Calculated properties

At the DFT (r2SCAN) level, La₂LuAlO₆ (C2/m, monoclinic) (+0.8% uniaxial strain along [001]) shows an a of 9.727 Å, a lattice parameter b of 5.602 Å, a c-axis lattice parameter of 5.719 Å, a mass density of 7.471 g/cc, an average nearest-neighbor distance of 2.044 Å and a smallest first-neighbour distance of oxygen of 1.915 Å. According to DFT (r2SCAN), MgCd₄Zn₃O₈ (Pm, monoclinic) (+2.4% uniaxial strain along [001]) has an a of 8.044 Å, a lattice parameter b of 3.367 Å, a c-axis lattice parameter of 8.337 Å, a mass density of 5.895 g/cc, an average nearest-neighbor distance of 2.031 Å and a smallest first-neighbour distance of zinc of 1.963 Å. In the lab, unstrained Bi2Te3 (R-3m) shows a density of 7.7 g/cm³ (300 K). In the lab, unstrained Bi2Te3 (trigonal, R-3m) shows a = 4.38 Å. According to PBE+D3(BJ), Bi2Te3 (R-3m) (-1.2% biaxial strain in the (0001) plane) has an a of 4.335 Å, a c-axis lattice parameter of 30.66 Å, a mass density of 7.994 g/cc, an average nearest-neighbor distance of 3.094 Å, a smallest first-neighbour distance of tellurium of 3.059 Å and a distance from tellurium to the furthest atom in its first coordination sphere of 3.232 Å. At the DFT (PBE) level, TiCoNi2 (Amm2) shows an a of 8.298 Å, a lattice parameter b of 5.072 Å and a c-axis lattice parameter of 8.853 Å. At the DFT (r2SCAN) level, Zr3Ti3C2N4 (Cm) shows an a of 16.38 Å, a lattice parameter b of 3.155 Å, a c-axis lattice parameter of 5.475 Å, a mass density of 6.193 g/cc, an average nearest-neighbor distance of 2.183 Å and a lattice angle β of the conventional cell of 109.5 degrees. According to DFT (r2SCAN), ZnCdIn4Se8 (C2) (-1% uniaxial strain along [001]) has an a of 8.239 Å, a lattice parameter b of 11.75 Å, a c-axis lattice parameter of 8.173 Å, a mass density of 5.325 g/cc, an average nearest-neighbor distance of 2.561 Å and a smallest first-neighbour distance of selenium of 2.482 Å. When Cd2As3I (C2/c) is measured, a = 8.436, b = 9.594, c = 7.952 Å (diffraction structure refinement, on the paper's own axes). At the DFT (PBEsol) level, Cd₂As₃I (C2/c, monoclinic) (+1.5% biaxial strain in the (001) plane) shows an a of 8.534 Å, a lattice parameter b of 9.711 Å, a c-axis lattice parameter of 7.873 Å, a mass density of 5.977 g/cc, an average nearest-neighbor distance of 2.602 Å and a smallest first-neighbour distance of arsenic of 2.428 Å. According to DFT (PBE), Cu₂InAlO₄ (P3̄m1, trigonal) has an a of 3.111 Å, a c-axis lattice parameter of 11.67 Å, a mass density of 5.654 g/cc and an average nearest-neighbor distance of 1.920 Å. At the DFT (PBEsol) level, Ga₄Al₄P₇As (P3m1, trigonal) shows an a of 3.866 Å, a c-axis lattice parameter of 25.44 Å, a mass density of 3.421 g/cc, an average nearest-neighbor distance of 2.368 Å, a smallest first-neighbour distance of phosphorus of 2.358 Å and a distance from phosphorus to the furthest atom in its first coordination sphere of 2.378 Å. At the DFT (PBE) level, Mn₃Co₂O₅ (R3̄m, rhombohedral) shows an a of 3.116 Å, a c-axis lattice parameter of 36.13 Å, a mass density of 5.946 g/cc, an average nearest-neighbor distance of 2.152 Å, a smallest first-neighbour distance of manganese of 2.128 Å and a distance from manganese to the furthest atom in its first coordination sphere of 2.225 Å. According to DFT (r2SCAN), κ-Co₃AlC has an a of 3.689 Å, a mass density of 7.137 g/cc and an average nearest-neighbor distance of 1.997 Å. At the DFT (r2SCAN) level, ordered Sn₀.₀₆₂₅Ge₀.₀₆₂₅Si₀.₈₇₅ (P4̄2m, tetragonal) (+1.5% uniaxial strain along [001]) shows an a of 5.499 Å, a c-axis lattice parameter of 11.21 Å, a mass density of 2.864 g/cc, an average nearest-neighbor distance of 2.384 Å, a smallest first-neighbour distance of silicon of 2.366 Å and a distance from silicon to the furthest atom in its first coordination sphere of 2.537 Å. According to rev-vdW-DF2, As₂SiWO₈ (Pm, monoclinic) has an a of 4.874 Å, a lattice parameter b of 6.787 Å, a c-axis lattice parameter of 5.358 Å, a mass density of 4.592 g/cc, an average nearest-neighbor distance of 1.740 Å and a lattice angle β of the conventional cell of 92.24 degrees. According to PBE+U, Cs₂NaNi₃F₁₂ (C2/m, monoclinic) has an a of 12.67 Å, a lattice parameter b of 7.362 Å, a c-axis lattice parameter of 7.340 Å and a lattice angle β of the conventional cell of 124.6 degrees. According to DFT (PBEsol), Zn₃S₂Se (P3m1, trigonal) (+2.4% biaxial strain in the (0001) plane) has an a of 3.948 Å, a c-axis lattice parameter of 18.61 Å, a mass density of 4.484 g/cc, an average nearest-neighbor distance of 2.357 Å, a smallest first-neighbour distance of zinc of 2.321 Å and a distance from zinc to the furthest atom in its first coordination sphere of 2.445 Å. When unstrained SnO2 (rutile, P42/mnm) is measured, a = 4.736, c = 3.185 Å. When unstrained SnO2 (tetragonal, P42/mnm) is measured, the density is 6950 kg/m³ (293 K). At the DFT (PBEsol) level, rutile tin dioxide (P4₂/mnm, tetragonal) (+2.4% biaxial strain in the (001) plane) shows an a of 4.887 Å, a c-axis lattice parameter of 3.167 Å, a mass density of 6.616 g/cc, an average nearest-neighbor distance of 2.072 Å, a smallest first-neighbour distance of oxygen of 2.072 Å and a distance from oxygen to the furthest atom in its first coordination sphere of 2.119 Å.